Formula; Space group; experiment; Method; Result
B2 ScZn; Pm-3m; a = 3.35 Å (diffraction); DFT (PBEsol); "lattice constant a 3.302 Å; density 5.088 g/cm³; mean distance to the nearest neighbour 2.860 Å; mean distance from Zn to its 8 nearest neighbours 2.860 Å"
rock-salt ScN; Fm-3m; a = 4.5 Å (diffraction), density = 4.21 g/cm³ (cubic, theoretical (fully dense) density); r2SCAN meta-GGA; "lattice constant a 4.498 Å; density 4.303 g/cm³; mean distance to the nearest neighbour 2.249 Å; shortest distance from Sc to its first shell of neighbours 2.249 Å; longest distance from Sc to its first shell of neighbours 2.249 Å"